lanthanum (La) (Im$\bar{3}$m), P = 2 GPa
functional: LDA
volume: 31.6 Å³ per atom
expt.: La (Fm-3m) at ambient pressure: volume 37.13 Å³/atom (diffraction)

SnP2S6, sheet, +2% biaxial strain in its plane
functional: PBE
energy relative to the unstrained cell: 3.758 meV/atom
mean in-plane stress, positive in tension: 0.895 N/m

cubic LaAlO3 (Pm-3m), +1.6% biaxial strain in the (001) plane
functional: GW (G₀W₀@PBE)
computed smallest direct gap: 4.747 eV
expt.: unstrained LaAlO3 (perovskite, R-3c): band gap 5.6 eV

NbWS$_{4}$, 2D sheet
functional: GFN1-xTB (tight binding)
density of states within about 0.2 eV of the Fermi level: 0.782 states/eV per atom
mean in-plane Young's modulus of the sheet: 72.16 N/m

Hf$_{5}$Al$_{2}$C$_{3}$ (R$\bar{3}$m)
functional: PBE
energy of formation: -0.81 eV per atom

KSc$_{2}$AgTe$_{4}$ (P2/m)
functional: PET-MAD-S 1.6 (machine-learned potential)
remark: without LO-TO splitting
top optical phonon: 264 cm⁻¹

SnHfSiO$_{6}$ (P2), in the SnGeSiO$_{6}$ lattice
functional: PBE0@PBE
computed smallest direct gap: 5.753 eV

BiSbTe$_{3}$, 2D sheet
functional: PBEsol
lattice constant a: 4.290 Å
mean distance to the nearest neighbour: 3.039 Å
height between the outermost atoms: 7.432 Å
shortest distance from Bi to its first shell of neighbours: 3.036 Å
longest distance from Bi to its first shell of neighbours: 3.224 Å

Sr$_{2}$CeWS$_{6}$ (P4/mmm)
functional: PBE
remark: doubtful
largest spin moment on one atom: 0.000 μB

Mg$_{2}$SSe (P4/mmm), under uniaxial strain of +0.75% in the [110] direction
functional: PBE
hole mass (harmonic mean over directions): 0.405 m_e
energy relative to the unstrained cell: 0.401 meV/atom
uniaxial stress, positive in tension: 0.848 GPa

InGaAs2 (P3m1)
functional: PBEsol
volume: 25.4 Å³ per atom

TaCr$_{3}$Si$_{4}$ (R3), under uniaxial strain of +2% in the [0001] direction
functional: PBEsol
lattice constant a: 6.531 Å
lattice constant c: 8.404 Å
density: 7.210 g/cm³
mean distance to the nearest neighbour: 2.344 Å
shortest distance from Si to its first shell of neighbours: 2.298 Å
longest distance from Si to its first shell of neighbours: 3.063 Å

Ag$_{3}$Cu$_{3}$Sn$_{2}$ (Pm), under uniaxial strain of -1% in the [001] direction
functional: PBE+D3(BJ)
density of states within about 0.2 eV of the Fermi level: 0.258 states/eV per atom

Ba$_{2}$YNi$_{4}$O$_{8}$ (Cmmm)
functional: r2SCAN
net moment: 0.26 μB per atom

GeSc$_{2}$SeTe$_{3}$ (Imm2), under uniaxial strain of -0.75% in the [001] direction
functional: PBE
remark: doubtful: the gap is so narrow that the bands may be crossed or inverted
computed band gap: 0.14 eV

Ga$_{2}$TeSe (P3m1), -0.8% (0001) biaxial strain
functional: MACE-MPA-0+D3(BJ) (machine-learned potential)
volume: 26.6 Å³ per atom